Computed values

compound	space group	system	functional	remark	result	experiment
BaSi$_7$P$_{10}$	P1	-	DFT-HSE06	-	longest distance from P to its first shell of neighbours 2.303 Å	-
MnGaGe	P4/nmm	+3.6% biaxial strain in the (001) plane	LDA+SOC	-	net moment 0.47 μB/atom	unstrained MnGaGe (P4/nmm): net moment = 0.553 μB/atom (at 4.2 K, from the saturation magnetisation)
intermetallic ZrOsCoGa	F$\bar{4}$3m	-	DFT-PBEsol	-	volume 14.5 Å³/atom	-
ScZrP$_2$ (scandium zirconium phosphide)	R$\bar{3}$m	uniaxial strain ε = -2.4% along [0001]	PET-MAD-S 1.6 (machine-learned potential)	-	energy relative to the unstrained cell 4.200 meV/atom; uniaxial stress, positive in tension -2.890 GPa	-
In$_2$BiP (indium bismuth phosphide)	P$\bar{4}$m2	-	SevenNet-0+D3(BJ) (machine-learned potential)	doubtful: it relaxed to a cell whose proportions differ from the given one's by over 8%	volume 31.6 Å³/atom	-
RhCuAl3	I4mm	-	DFT-PBEsol	-	volume 13.7 Å³/atom	-
intermetallic Pd$_8$Cd	I4/mmm	-	MACE-MPA-0 (machine-learned potential)	-	energy of formation -0.12 eV/atom	-
MgLi$_2$SnS$_4$ (magnesium lithium tin sulfide)	I$\bar{4}$2m	-	DFT-PBEsol	-	shear modulus (Hill average) 15.80 GPa; Young's modulus (Hill average) 41.98 GPa; elastic constant C11 56.17 GPa; elastic constant C12 40.99 GPa; elastic constant C13 32.49 GPa	-
intermetallic Hf$_6$SnBi$_2$	P$\bar{6}$2m	P$\bar{6}$2m ordering, 42% unlike pairs	r²SCAN+SOC	doubtful: it includes the strain energy of another functional's geometry	energy relative to the P-62m order with 50% unlike pairs 32.12 meV/atom	-
high-temperature La$_2$WO$_6$	-	-	r²SCAN+rVV10	-	hole mass (harmonic mean over directions) 2.677 m_e	-
intermetallic Y$_2$ReRu$_2$	Immm	-	DFT-HSE06	-	bulk modulus 154 GPa	-
VMn$_2$Si (vanadium manganese silicide)	P4/mmm	under biaxial strain of -1.5% in the (001) plane	DFT-PBEsol	-	net moment 0.17 μB/atom	-